| crystal | space group | system | method | remark | result | observed |
|---|---|---|---|---|---|---|
| RbCd4As3 | R-3m | Cs substituting for Rb, 1 in 4 | LAK | - | density of states N(E) averaged over approximately EF ± 0.4 eV 0.030 states/eV per atom | - |
| InGaAlAs3(11-20) | P3m1 | 8.2 Å thick film | DFT (PBEsol) | - | ionisation energy 5.1 eV | - |
| delafossite CuInO2 | R-3m | (11-20) surface, 9.9 Å film | DFT (PBEsol) | - | ionisation energy 4.6 eV | - |
| Hf2CN | P-3m1 | point defect Ti(Hf), 1/18 substitution | DFT (PBEsol) | - | density of states N(E) averaged over approximately EF ± 0.4 eV 0.302 states/eV per atom | - |
| TiW | Pm-3m | point defect Ti(W)⁰, 32-atom supercell | DFT (r2SCAN) | - | average nearest-neighbor outward relaxation at the defect site 0.043 Å; max. displacement of host atoms 0.043 Å | - |
| MoCrAl | I4mm | - | DFT (r2SCAN) | doubtful | density of states N(E) averaged over approximately EF ± 0.4 eV 0.715 states/eV per atom | - |
| wolframite-type MgWO4 | P2/c | (010) surface, 11.5 Å film | hybrid DFT (HSE06) | - | ionisation energy 8.1 eV | - |
| MoCoNi3Si7 | R3m | point defect Ge(Si) (site 5 of 7), 1/21 substitution | DFT (r2SCAN) | - | density of states N(E) averaged over approximately EF ± 0.4 eV 0.406 states/eV per atom | - |
| Mn3Sn(0001) | P63/mmc | 8.5 Å thick film | DFT (PBEsol) | - | work function 4.5 eV | - |
| Bi2OSe2 | P4/nmm | - | HSE06@PBE | - | theoretical Eg^dir 1.023 eV | - |
| Cs2KRbS6 | Cm | - | DFT (PBE) | - | volume per atom 33 Å³/atom | - |
| MgZrO3 | R-3 | - | DFT (PBE) | doubtful | volume per atom 12 Å³/atom | - |
| SrCaSbI | P4/mmm | (110) surface, 6.6 Å film | DFT (PBEsol) | - | theoretical band gap 0.8 eV | - |
| TiFeSb | - | film, in (110) orientation,, approx. thickness 8 Å, Sc instead of the outermost Ti | DFT (PBEsol) | - | net magnetic moment μ 0.1 Bohr magnetons per atom | - |
| r-BN | R3m | - | non-SCC DFTB+LJ (tight binding) | - | theoretical band gap 3.9 eV | optical gap 5.95 eV (3-layer polytype, 8 K, micro-photoluminescence) |
| rutile-type PdF2 | P42/mnm | (001) surface, 8.7 Å film | DFT (PBEsol) | - | theoretical band gap 0.0 eV | - |